1. RbNa2MnF5 in P4/mbm: PBE+U V/N 16.2 Å³ per atom
2. CrN₅Ti₄ in #87: r2SCAN magnetization M 0.24 μB/atom
3. delta-NW in #187: PBE mass per unit volume 15.87 g/cm3, mean NN distance 2.203 Å, lattice constant a 2.867 Å, c 2.908 Å, average of the 6 shortest interatomic distances from the W site 2.203 Å [measured: density = 15940 kg/m³ (hexagonal), a = 2.893, c = 2.826 Å (delta, hexagonal)]
4. AgF₆Sn in #2: LDA V/N 13.4 Å³ per atom [measured: volume = 14.73 Å³/atom (diffraction)]
5. Ge₃O₈Si in #71, at 1.5 GPa: PET-OMat-S (machine-learned potential) V/N 9.3 Å³ per atom
6. AlZr in #123, +1.6% axial strain along [001] at fixed cross-section: PBEsol DOS within ~0.2 eV of E_F 0.757 states/eV per atom, mean Fermi velocity ⟨v_F⟩ 4.872 10⁵ m/s, strain-induced change in total energy 2.080 meV/atom, applied uniaxial stress (σ > 0 for tension) 2.397 GPa
7. Co5Pd3 in C2/m, -4.5% uniaxial strain along [010], other dimensions held: vdW-DF-cx DOS within ~0.2 eV of E_F 0.977 states/eV per atom, spin polarization around the Fermi energy -71.57 %, highest spin magnetic moment among all atomic sites 1.790 μ_B
8. K2Te in Fm-3m, at 3 GPa: r2SCAN V/N 39.3 Å³ per atom [measured: K2Te (Fm-3m) at ambient pressure: volume = 46.50 Å³/atom (diffraction)]